DFT results

| Formula | Space group | System | Method | Result | experimental value |
|---|---|---|---|---|---|
| L12 Ni₃Sn | - | ε_biax = -1% in the (001) plane | DFT (PBEsol) | mean Fermi velocity 1.540 10⁵ m/s; energy relative to the unstrained cell 2.203 meV/atom; mean in-plane stress, positive in tension -2.830 GPa | - |
| SrSc2ZrO6 | P4/mmm | - | GW (G₀W₀@PBEsol) | theoretical band gap 2.4 eV | - |
| brookite TiO2 | Pbca | +0.75% uniaxial strain along [100] | PET-MAD-S 1.6+D3(BJ) (machine-learned potential) | volume 11 Å³/atom | unstrained TiO2 (Pbca): volume = 10.72 Å³/atom (diffraction) |
| Ba₂MgP₂ | Cmc2₁ | - | r2SCAN meta-GGA | energy of formation -1.2 eV/atom | - |